{"formula": "Mg3Ag2P2Te", "sg": "P4/mmm", "xc": "r2SCAN", "average volume per atom [A^3/atom]": 19.9}
{"formula": "Zr2S3Se", "sg": "Pm", "xc": "HSE06+D3(BJ)", "computed VBM–CBM gap [eV]": 1.43}
{"formula": "Sn2GePb", "sg": "P-6m2", "case": "(10-10) biaxial strain, ε = +1.6%", "xc": "SCAN+rVV10", "average DOS within approximately ±0.2 eV of the Fermi level [states/eV per atom]": 0.184}
{"formula": "manganese ditelluride (MnTe2)", "sg": "Cmce", "xc": "r²SCAN+rVV10", "average volume per atom [A^3/atom]": 26.9, "experimental value": "MnTe2 (Pa-3): volume = 27.89 Å³/atom (diffraction)"}